crystal  symmetry  method  r2SCAN gap with the coupling [eV]  experiment
BaMgSnS4  Fdd2  r2SCAN with spin–orbit coupling  3.08  -
Al2AsP  No. 115  r2SCAN with spin–orbit coupling  1.53  -
C10H10O6  C2/c  r2SCAN with spin–orbit coupling  2.27  -
AsPS3  No. 46  r2SCAN with spin–orbit coupling  1.83  -
Cu3VSeS3  No. 160  r2SCAN with spin–orbit coupling  1.10  -
C4H12GaNO  No. 14  r2SCAN with spin–orbit coupling  4.94  -
La2Hf2O5Se2  No. 139  r2SCAN with spin–orbit coupling  2.13  -
InSe3  No. 1  r2SCAN with spin–orbit coupling  0.90  -
Cs3KIn2Cl6  C2/m  r2SCAN with spin–orbit coupling  3.29  -
Fr2AgAs  No. 63  r2SCAN with spin–orbit coupling  1.08  -
C12H9InO6  No. 26  r2SCAN with spin–orbit coupling  2.57  -
K2Hg(SO4)2  R-3m  r2SCAN with spin–orbit coupling  2.07  -
ScInW2O8  No. 164  r2SCAN with spin–orbit coupling  3.48  -
C12H12Cl2N2Pt  C2/c  r2SCAN with spin–orbit coupling  2.21  -
Cs4GeS4  No. 137  r2SCAN with spin–orbit coupling  2.93  -
Cd2SiTe4  No. 121  r2SCAN with spin–orbit coupling  1.74  -
RbNaMg2Sb2  P4mm  r2SCAN with spin–orbit coupling  1.26  -
LaY(AsO4)2  No. 82  r2SCAN with spin–orbit coupling  4.88  -
Pb2SeS  No. 166  r2SCAN with spin–orbit coupling  0.09  PbS0.5Se0.5 (alloy, Fm-3m): band gap = 0.33 eV (300 K)
vacancy-ordered double perovskite Cs2TeCl6  -  r2SCAN with spin–orbit coupling  2.66  optical gap = 2.51 eV (powder, optical absorption edge)
Mg2HfS4  P4122  r2SCAN with spin–orbit coupling  2.10  -
RbCdZrF7  No. 63  r2SCAN with spin–orbit coupling  6.12  -
Fe3Al2Si3  P-1  r2SCAN with spin–orbit coupling  0.41  band gap = 0.18 eV (polycrystal, Arrhenius plot of resistivity)
Na3WN3  No. 9  r2SCAN with spin–orbit coupling  2.15  -
Ba6Rh2AsBr3  No. 12  r2SCAN with spin–orbit coupling  1.18  -
Cs2Be3S4  No. 72  r2SCAN with spin–orbit coupling  3.40  -
C6H12O  No. 7  r2SCAN with spin–orbit coupling  6.03  -
Ba2TeCl2  P-3m1  r2SCAN with spin–orbit coupling  3.06  -
KAg3Cd(CN)6  P312  r2SCAN with spin–orbit coupling  2.68  -
CsBiZn2Br8  No. 148  r2SCAN with spin–orbit coupling  2.05  -
MgSO3·6H2O  No. 146  r2SCAN with spin–orbit coupling  5.55  -
Ca(SH)Br  No. 186  r2SCAN with spin–orbit coupling  4.50  -